DFT results

With PET-OMAD-S (machine-learned potential), we obtain for Al2SbAs (P-4m2) a shear modulus (Hill average) of 32.45 GPa, a Young's modulus (Hill average) of 81.99 GPa, an elastic constant C11 of 107.0 GPa, an elastic constant C12 of 23.28 GPa, an elastic constant C13 of 43.16 GPa and an elastic constant C33 of 86.08 GPa.

Calculations on wurtzite CdSe (P63mc) with DFT (PBEsol) yield a shear modulus (Hill average) of 14.85 GPa, a Young's modulus (Hill average) of 40.68 GPa, an elastic constant C11 of 72.93 GPa, an elastic constant C12 of 44.54 GPa and an elastic constant C13 of 37.88 GPa. Experimentally, it has a shear modulus of 15.3 GPa, a Young's modulus of 42.17 GPa (polycrystal, 295 K, from pulse-echo speeds of sound), a C11 of 74.1 GPa, a C12 of 46.1 GPa (wurtzite) and a C13 of 39.3 GPa (at room temperature, on a single crystal).

Calculations on ordered AgCl0.8Br0.2 (C2/m) with MACE-MPA-0 (machine-learned potential) yield a shear modulus (Hill average) of 5.61 GPa and a Young's modulus (Hill average) of 16.11 GPa.

With DFT (PBE), we obtain for Cu2S (Cmcm) a shear modulus (Hill average) of 19.68 GPa, a Young's modulus (Hill average) of 52.15 GPa, a Poisson's ratio (Hill average) of 0.325, a longitudinal speed of sound in a polycrystal of 3.817 km/s, a transverse speed of sound in a polycrystal of 1.943 km/s and an elastic Debye temperature of 252.6 K. In experiments on Cu2S (phase not stated), the Debye temperature is 145 K.

With PET-MAD-S 1.6 (machine-learned potential), we obtain for ordered Sn0.2Si0.8C (Cm) a shear modulus (Hill average) of 156.7 GPa, a Young's modulus (Hill average) of 370.6 GPa, a Poisson's ratio (Hill average) of 0.183, a Vickers hardness (empirical estimate) of 23.66 GPa, a longitudinal speed of sound in a polycrystal of 9.745 km/s and a transverse speed of sound in a polycrystal of 6.072 km/s.

With PET-OMat-S (machine-learned potential), we obtain for CaAl2S4 (Fd-3m) a shear modulus (Hill average) of 10.25 GPa, a Young's modulus (Hill average) of 29.33 GPa, an elastic constant C11 of 75.63 GPa, an elastic constant C12 of 67.53 GPa, an elastic constant C44 of 18.74 GPa and a Poisson's ratio (Hill average) of 0.430.

With PET-OMat-S (machine-learned potential), we obtain for ZrNb4VN6 (P3m1) a shear modulus (Hill average) of 89.04 GPa, a Young's modulus (Hill average) of 238.7 GPa, an elastic constant C11 of 337.2 GPa, an elastic constant C12 of 186.3 GPa, an elastic constant C13 of 211.5 GPa and an elastic constant C33 of 353.5 GPa.

Calculations on IrRhNiAl3 (P4mm) with PET-OMat-S (machine-learned potential) yield a shear modulus (Hill average) of 86.08 GPa, a Young's modulus (Hill average) of 224.4 GPa, an elastic constant C11 of 287.1 GPa, an elastic constant C12 of 126.2 GPa, an elastic constant C13 of 161.8 GPa and an elastic constant C33 of 237.4 GPa.

Calculations on LaAlS3 (I-4m2) (on the lattice of LaAlSe3) with DFT (PBEsol) yield a shear modulus (Hill average) of 22.06 GPa, a Young's modulus (Hill average) of 55.35 GPa, an elastic constant C11 of 89.54 GPa, an elastic constant C12 of 26.83 GPa and an elastic constant C13 of 9.60 GPa.

With PET-MAD-S 1.6 (machine-learned potential), we obtain for rock-salt ScN (Fm-3m) a shear modulus (Hill average) of 171.0 GPa, a Young's modulus (Hill average) of 400.2 GPa, an elastic constant C11 of 423.3 GPa, an elastic constant C12 of 91.72 GPa, an elastic constant C44 of 174.6 GPa and a Poisson's ratio (Hill average) of 0.170.

With PET-OMAD-S (machine-learned potential), we obtain for Cs2CuAlBr6 (P4/mmm) a shear modulus (Hill average) of 15.00 GPa, a Young's modulus (Hill average) of 37.47 GPa, an elastic constant C11 of 54.46 GPa, an elastic constant C12 of 20.69 GPa, an elastic constant C13 of 15.37 GPa and an elastic constant C33 of 27.47 GPa.

With MACE-MPA-0 (machine-learned potential), we obtain for KTlCl2 (P-3m1) (on the lattice of KTlBr2) a shear modulus (Hill average) of 7.30 GPa, a Young's modulus (Hill average) of 18.86 GPa, an elastic constant C11 of 27.29 GPa, an elastic constant C12 of 13.25 GPa, an elastic constant C13 of 6.74 GPa and an elastic constant C33 of 28.17 GPa.